Simulation summary

[r²SCAN] TiPd5Hg2 (Immm) (remark: the magnetic order is undecided): magnetic moment = 0.05 μB/atom
[r2SCAN+rVV10] VO₂Cl(101) (Pnma): surface energy = 0.18 J/m2
[r²SCAN] YCrS₃ (Pnma): density-of-states mass of the electrons = 0.56 mₑ, density-of-states mass of the holes = 0.68 mₑ, electrons' least distance to the next band, among the states near their edge = 0.37 eV, electron mass in the lightest direction = 0.36 mₑ, electron mass in the heaviest direction = 0.87 mₑ, distance from the electrons' edge to the other spin's = 0.00 eV
[Boltzmann equation in the hybrid HSE06] KNa₃Ca₂Si₂S₈ (P2), temperature: 300: mean width of the phonons, as a share of their frequency, at 300 K by the Boltzmann equation in HSE06 = 8.27 %
[r2SCAN+D4] orthorhombic GeS: volume = 21.0 Å³/atom [experiment: volume 20.48 Å³/atom (diffraction)]
[r²SCAN] PbLaBi₃Nb₂O₁₁Te (P2₁): volume = 15.6 Å³/atom
[r²SCAN] SrCaMgPd₂ (Pnma): bulk modulus = 50 GPa
[r2SCAN+rVV10] YAsO3 (P21/c): bulk modulus = 86 GPa
[r²SCAN] Ag₄MoO₄ (I4̄): bulk modulus = 57 GPa
[r²SCAN] BaHo₂PdO₅ (P4/mbm): bulk modulus = 153 GPa
[PBEsol, from the optical spectrum] SrY₅P₂S₄ (P3̄m1), wavelength: 633, thickness: 10: plasma energy of the free electrons = 4.28 eV
[r2SCAN+U] VF2 (P42/mnm): magnetic moment = 0.00 μB/atom
[r2SCAN+DMFT at 600 K with a fixed double counting] Dy4VMn3B16 (Pm), double counting: fixed, bands: r2scan, kelvin: 600 (remark: with mostly assumed scattering): paramagnet's electronic thermal conductivity at 600 K by DMFT = 4.6 W/(m K)
[a learned potential, on a structure that the potential relaxed and DFT didn't] NdDy₉Bi₂Pt₂Sn₇Si₃O₄₂ (P3̄m1): volume by a learned potential, on a structure that it relaxed and DFT didn't = 12.01 Å³ per atom, formation energy by a learned potential, on a structure that it relaxed and DFT didn't = -2.711 eV per atom, energy above rivals by a learned potential, on a structure that it relaxed and DFT didn't = 68 meV per atom
[HSE06] Cs₄ZnBeSn₂Te₈ (Cc): calculated band gap = 1.15 eV
[r2SCAN+rVV10] Mg₂BeTeSe₂ (Imm2): shear modulus = 22 GPa, Young's modulus = 58 GPa
[r2SCAN with the gap of HSE06, with independent particles] AgAlP₂S₆ (P3̄1c): highest principal long-wave refractive index = 2.67, energy of the single oscillator that stands for its dispersion = 6.0 eV
[r²SCAN] YCu₃Ga₂ (P6/mmm): volume = 15.6 Å³/atom
[r²SCAN] PdPtHg₂(100) (I4/mmm): surface energy = 0.92 J/m2
[r²SCAN] Ga₂Nb₄O₁₃ (C2/m): shear modulus = 66 GPa, Young's modulus = 178 GPa
[isotropic Eliashberg theory in r2SCAN] Sc₂VMoC₄ (P6₃/mmc): superconducting temperature by isotropic Eliashberg theory in r2SCAN = 9.3 K
[r²SCAN] Sr₄Sn₃O₁₀ (I4/mmm): formation energy = -2.53 eV/atom
[vdW-DF3-opt2] RuTa₄Te₄ (Ibam): calculated band gap = 0.00 eV
[r2SCAN0] Cs₂PbF₆ (P3̄m1) (remark: without LO-TO splitting): highest zone-center phonon = 539 cm-1
[r²SCAN] DyAlB₄ (Pbam): phonon-limited resistivity at 300 K along the best direction = 7.23 μΩ cm, ratio of the highest to the lowest resistivity by direction = 2.52, phonon-limited resistivity at 77 K by Ziman's formula in r2SCAN = 0.72 μΩ cm, rise of the phonon-limited resistivity with temperature at 300 K in r2SCAN = 0.534 % per K, Drude lifetime of the electrons at 300 K in r2SCAN = 24.2 fs, plasma energy in r2SCAN = 4.10 eV
[HSE06] MgHg₂Cd₂Se₅ (I4̄m2): calculated band gap = 0.97 eV
[r²SCAN] Sc₂HfTaCN₃ (P4mm): formation energy = -1.76 eV/atom
[r²SCAN] MgRhIn (P6̄2m): shear modulus = 38 GPa, Young's modulus = 103 GPa
[r²SCAN] CuIn₂PS₂ (I4̄m2): formation energy = -0.54 eV/atom
[perturbation theory (r2SCAN)] beta-Ag₂MoO₄, temperature: 900, bands: hse06, carriers: electrons, doping: 19: electronic permittivity, as AMSET was given it = 4.8
[r2SCAN+U] Ta₂V₄O₉ (Pbcn): calculated Kane energy of the transition across the least direct gap = 0.11 eV, calculated height of the onset of absorption above the band gap = 0.08 eV, birefringence at 589 nm = 0.371, refractive index at 589 nm = 2.89
[r²SCAN] MgIn₂S₄(310) (Fd3̄m): surface energy = 0.58 J/m2